Simulation summary

NaPF6 in Fm-3m, (001) surface, 11.7 Å film
functional: PBE0@PBE
calculated band gap: 10.27 eV

InAlAsSb in R3m
functional: DFT (PBEsol)
remark: doubtful: the gap is so narrow that the bands may be crossed or inverted
calculated band gap: 0.08 eV

ordered Zr0.5Ti0.5O2, film with its surfaces parallel to the (001) planes, about 8 Å thick ({001} on the underlying tetragonal axes), with S for the outermost O
functional: HSE06 hybrid DFT
calculated band gap: 2.50 eV

2-MnP4 in P-1
functional: DFT (PBE)
calculated band gap: 0.45 eV
lab value: MnP4 (monoclinic 8-layer (8L), C2/c): band gap = 0.28 eV (single crystal, thermal gap, twice the resistivity activation energy, resistivity vs temperature)

AlAs, film with its surfaces parallel to the (10-10) planes, about 14 Å thick, with Sb for the outermost As
functional: HSE06 hybrid DFT
calculated band gap: 1.31 eV

ZrGe2Si3N8 in Pm
functional: HSE06 hybrid DFT
calculated band gap: 3.66 eV

WSSe in Cm
functional: DFT-LDA
calculated band gap: 1.00 eV
lab value: WSSe (P3m1): optical gap = 1.89 eV (film, 1 layer, 4 K, reflectance contrast and photoluminescence)

ordered AlP0.5As0.5 in R3m, (11-20) surface plane, 9.9 Å film
functional: revPBE
calculated band gap: 0.87 eV

GaAl2P3 in P3m1
functional: r2SCAN meta-GGA
calculated band gap: 1.88 eV

CaMgO4 in P2_1/c, (001) surface plane, 5.2 Å film
functional: DFT (PBEsol)
calculated band gap: 3.15 eV

ordered Mg0.75Zn0.25S0.75Se0.25 in Amm2
functional: PW91
calculated band gap: 2.36 eV

Cd4S3Te in R-3m
functional: DFT (PBEsol)
calculated band gap: 0.00 eV

InGaZnO4 in R3m, (11-20) surface plane, 8.4 Å film
functional: HSE06+D3(BJ)-ATM
calculated band gap: 2.88 eV
lab value: bulk InGaZnO4 (R-3m): band gap = 3.27 eV (powder, optical gap)

Ga2AlAs2Sb in Cm, (010) surface, 6.3 Å film
functional: HSE06@PBE
calculated band gap: 0.81 eV

ordered Sn0.5Si0.5O2 in Pc, (010) surface plane, 5.3 Å film
functional: HSE06@PBE
calculated band gap: 4.53 eV

ordered Ga0.75Al0.25As in Cm, (010) surface plane, 10.2 Å film
functional: HSE06@PBE
calculated band gap: 1.43 eV
lab value: Ga0.75Al0.25As (alloy, F-43m): band gap = 1.81 eV (film, 300 K, direct, reflectivity)

AuIn2Sn2 in C2/m, (001) surface plane, 19.1 Å film
functional: DFT (PBE)
calculated band gap: 0.00 eV

ScSn3 in P6_3/mmc, (0001) surface plane, 11.3 Å film
functional: vdW-DF-cx
calculated band gap: 0.00 eV

ordered Cd0.5Zn0.5S0.5Se0.5 in P3m1, (11-20) surface plane, 4.0 Å film
functional: PBE0@PBE
calculated band gap: 4.25 eV
lab value: Cd0.5Zn0.5S0.5Se0.5 (wurtzite, P63mc): band gap = 2.45 eV (film, 300 K, optical transmission)

AgPb in Pm-3m
functional: DFT-LDA
calculated band gap: 0.00 eV

TiS in P63/mmc, (10-10) surface, 13.8 Å film
functional: DFT (PBEsol)
calculated band gap: 0.00 eV

PbSe in Cmcm, sheet, 4 layers
functional: DFT-LDA
calculated band gap: 0.81 eV
lab value: bulk PbSe (phase not stated): band gap = 0.27 eV (300 K, at L point)

AgAsO2 in C2, (001) surface plane, 18.9 Å film
functional: PBE0@PBE
calculated band gap: 4.24 eV

Al2CO in P-6m2, (11-20) surface plane, 5.1 Å film
functional: HSE06@PBE
calculated band gap: 2.74 eV

ordered CdS0.5Se0.5 in P3m1, (11-20) surface plane, 8.4 Å film
functional: HSE06 hybrid DFT
calculated band gap: 2.71 eV

NiAs-type MgTe in P6_3/mmc, (10-10) surface plane, 18.1 Å film
functional: HSE06 hybrid DFT
calculated band gap: 1.80 eV
lab value: bulk MgTe (phase not stated): band gap = 3.6 eV

ordered Ge0.5Si2.5N4 in Pm
functional: r2SCAN meta-GGA
calculated band gap: 4.68 eV

B2 RuAl in Pm-3m
functional: DFT-LDA
calculated band gap: 0.00 eV
lab value: band gap = 0 eV (metallic, no gap)

rock-salt YSb in Fm-3m, (001) surface, 15.3 Å film
functional: DFT (PBEsol)
calculated band gap: 0.00 eV

ordered In0.25Ga0.75P0.25As0.5Sb0.25 in Pmm2
functional: HSE06 hybrid DFT
calculated band gap: 1.05 eV

WMoS3Se in Cm, sheet, 2 layers
functional: HSE06 hybrid DFT
calculated band gap: 1.69 eV

ordered Si0.875Ge0.125 in P-43m
functional: GFN1-xTB (tight binding)
calculated band gap: 0.23 eV